A (100) slab of ScGe2 (Cmcm) (film 3.9 angstroms in thickness) was studied in HSE06, where its theoretical bandgap energy equals 0.00 eV. As measured, bulk ScGe2 (Cmcm) has a band gap of 0 eV (a metal, no gap).
Within LDA, Sr2BaCa3N2Sb2 (Fmmm) is found to have a theoretical bandgap energy of 0.00 eV.
Within PBEsol, a (11-20) slab of ZnSe (R3m) (film 8.0 angstroms in thickness) is found to have a theoretical bandgap energy of 2.11 eV. In the lab, bulk ZnSe (phase not stated) shows a band gap of 2.8 eV (77 K).
Na2UO4 (Pbam) was studied in HISS+SOC, where its theoretical bandgap energy equals 4.53 eV.
Within QSGW, ScAl3Se4Te2 (C2) is found to have a theoretical bandgap energy of 1.50 eV.
Cd2HgC3N6 (C2/m) was studied in B1WC, where its theoretical bandgap energy equals 2.46 eV.
Within PBEsol, a (010) slab of BiSb3Te6 (P2_1/m) (film 4.3 angstroms in thickness) is found to have a theoretical bandgap energy of 0.94 eV. As measured, bulk BiSb3Te6 (alloy, R-3m) has a band gap of 0.17 eV (FTIR absorption edge).
Within HSE06, a (110) slab of HgTl (Pm-3m) (film 10.6 angstroms in thickness) is found to have a theoretical bandgap energy of 0.00 eV.